{"formula": "IrCoCl6", "case": "Mo_{Ir} center in a sheet, 1-in-4 replacement", "xc": "DFT (PBE)", "net spin moment of the cell [μB]": 3, "largest spin moment on one atom [μB]": 2.133}
{"formula": "monoclinic ordered Mo0.5W0.5MnCo2P2", "sg": "Pm, #6", "xc": "r2SCAN meta-GGA", "remark": "doubtful: it includes the strain energy of another functional's geometry", "energy of mixing from WMnCo2P2 and MoMnCo2P2 in the Pmn21 structure [meV/atom]": -0.767}
{"formula": "hexagonal ordered W0.5Mo0.5Te2", "sg": "P-6m2, #187", "xc": "HSE06@PBE", "calculated widest gap near the Fermi level [eV]": 1.154, "calculated gap between filled and empty levels [eV]": 1.154}
{"formula": "rhombohedral sodium yttrium fluoride", "sg": "R-3m, #166", "case": "O_{F} center (10-fold site), with 25% oxygen", "xc": "DFT (PBEsol)", "calculated widest gap near the Fermi level [eV]": 5.566, "calculated gap between filled and empty levels [eV]": 0.229}
{"formula": "tetragonal CuBiSeO (100)", "sg": "P4/nmm, #129", "case": "5.9 Å thick", "xc": "DFT (PBEsol)", "remark": "doubtful: it includes the strain energy of another functional's geometry", "surface energy [J/m²]": 0.78}
{"formula": "rhombohedral FeMnBi2O6", "sg": "R3, #146", "xc": "r2SCAN meta-GGA", "remark": "doubtful", "density of states within about 0.4 eV of the Fermi level [states/eV per atom]": 0.382, "spin polarisation near the Fermi level [%]": -50.70}
{"formula": "MgZnSnO4", "sg": "Imma", "case": "Al substituting for Sn, 1 in 4", "xc": "DFT (PBEsol)", "remark": "doubtful: the moment doesn't fit the electron count, so bands are partly filled on this k-mesh", "calculated widest gap near the Fermi level [eV]": 1.238, "calculated gap between filled and empty levels [eV]": 0.000}
{"formula": "HgZnTe2", "sg": "P63mc", "xc": "r2SCAN meta-GGA", "lattice constant a [Å]": 4.475, "lattice constant c [Å]": 14.72}
{"formula": "cubic neodymium hexaboride (110)", "sg": "Pm-3m, #221", "case": "5.8 Å thick", "xc": "DFT (PBEsol)", "mean distance to the nearest neighbour [Å]": 1.853, "distance between the film's outermost nuclei [Å]": 4.639, "shortest distance between two atoms [Å]": 1.632}
{"formula": "rock-salt YN", "sg": "Fm-3m", "xc": "DFT (PBE)", "remark": "doubtful: the gap is so narrow that the bands may be inverted", "mean electron mass [electron masses]": 0.16}
{"formula": "2H-tantalum(IV) sulfide", "case": "sheet, 1-layer", "xc": "r2SCAN meta-GGA", "density of states within about 0.2 eV of the Fermi level [states/eV per atom]": 0.719}
{"formula": "trigonal stannic oxide (0001)", "sg": "P3221, #154", "case": "10.6 Å thick", "xc": "DFT (PBE)", "surface energy [J/m²]": 0.46}
{"formula": "rhombohedral ordered In0.4Ga0.4Al0.2As", "sg": "R3m, #160", "xc": "r²SCAN+D3(BJ)", "calculated widest gap near the Fermi level [eV]": 0.541, "calculated gap between filled and empty levels [eV]": 0.541}
{"formula": "hexagonal CuCaP (11-20)", "sg": "P63/mmc, #194", "case": "6.0 Å thick", "xc": "r2SCAN meta-GGA", "electron affinity [eV]": 3.42}
{"formula": "Cr2AsSb", "sg": "Pmn21", "case": "(100) surface, 3.6 Å film", "xc": "DFT-LDA", "work function [eV]": 5.00}
{"formula": "germanium-I", "measured": "shear modulus 56.4 GPa (treated as isotropic solid), Young's modulus 132 GPa, Poisson's ratio 0.278 (diamond cubic, 125 to 375 K), longitudinal speed of sound 5.5 km/s (single crystal), transverse speed of sound 3.1 km/s (293 K), Debye temperature 374 K (compiled low-temperature limit)", "xc": "DFT (PBE)", "remark": "doubtful", "shear modulus (Hill average) [GPa]": 42.69, "Young's modulus (Hill average) [GPa]": 103.5, "Poisson's ratio (Hill average)": 0.212, "longitudinal speed of sound in a polycrystal [km/s]": 4.822, "transverse speed of sound in a polycrystal [km/s]": 2.913, "elastic Debye temperature [K]": 332.5}
{"formula": "cubic strontium disilicide", "measured": "volume 23.04 Å³/atom (diffraction)", "xc": "r2SCAN meta-GGA", "volume [Å³ per atom]": 23.3}
{"formula": "argutite (germania)", "case": "(100)-oriented surface, 6.6 Å thick", "xc": "MACE-MPA-0 (machine-learned potential)", "surface energy [J/m²]": 0.90}
{"formula": "orthorhombic ordered Sn0.5Si0.5CO4", "sg": "Imm2, #44", "xc": "r²SCAN+D3(BJ)", "hole mass (harmonic mean over directions) [m_e]": 2.597}
{"formula": "orthorhombic barium chloride (010)", "case": "7.1 Å thick", "xc": "PET-OMAD-S (machine-learned potential)", "surface energy [J/m²]": 0.31}
{"formula": "orthorhombic Ti2HfGeO8", "sg": "C222, #21", "xc": "DFT (PBEsol)", "volume [Å³ per atom]": 11.8}
{"formula": "tetragonal ordered KAl0.5In0.5Te2", "sg": "I-42m, #121", "xc": "DFT (PBEsol)", "hole mass (harmonic mean over directions) [m_e]": 0.595, "shear modulus (Hill average) [GPa]": 12.28, "Young's modulus (Hill average) [GPa]": 30.57, "highest zone-centre vibration of the computed cell [cm⁻¹]": 296.6, "energy of mixing from KAlTe2 and KInTe2 in the I4/mcm structure [meV/atom]": 2.678, "Poisson's ratio (Hill average)": 0.245}
{"formula": "MnFeCo2", "sg": "Imm2", "case": "(010) surface, 6.0 Å film", "xc": "DFT (PBE)", "net moment [μB per atom]": 2.33}
{"formula": "monoclinic ordered Ga0.2Al0.8P", "sg": "Cm, #8", "case": "C_{P} center (site 3 of 5), 1-in-15 replacement", "xc": "DFT (PBEsol)", "substitution energy [eV]": 2.50}
{"formula": "hexagonal tungsten disulphide", "sg": "P63/mmc, #194", "measured": "formation enthalpy -259.4 kJ/mol, or -0.8962 eV/atom (hexagonal, 298 K)", "xc": "r2SCAN meta-GGA", "remark": "doubtful: it includes the strain energy of another functional's geometry", "energy of formation [eV per atom]": -0.93}
{"formula": "Ru2Ir", "case": "(0001) film, about 13 Å thick ({111} on the underlying cubic axes)", "xc": "RPBE", "density of states within about 0.2 eV of the Fermi level [states/eV per atom]": 1.166}
{"formula": "β-AlPt (110)", "case": "8.7 Å thick", "xc": "DFT (PBEsol)", "density of states within about 0.2 eV of the Fermi level [states/eV per atom]": 0.371}
{"formula": "rock-salt magnesium sulphide (001)", "sg": "Fm-3m, #225", "case": "10.4 Å thick", "xc": "r2SCAN meta-GGA", "ionization potential [eV]": 5.82}
{"formula": "Zn6P3Br2Cl", "sg": "P31m", "xc": "DFT-LDA", "energy of formation [eV per atom]": -0.45}
{"formula": "Heusler MnCo2Si", "case": "Sn_{Si} center, 1-in-8 replacement", "xc": "SevenNet-l3i5 (machine-learned potential)", "substitution energy [eV]": 1.48}
{"formula": "orthorhombic dinickel silicide", "case": "Al_{Si} center, with 25% aluminum", "xc": "revTPSS", "density of states within about 0.4 eV of the Fermi level [states/eV per atom]": 0.422}
{"formula": "trigonal ordered Hg0.5Zn0.5Se", "sg": "P3m1, #156", "xc": "SevenNet-l3i5 (machine-learned potential)", "energy of formation [eV per atom]": -0.42}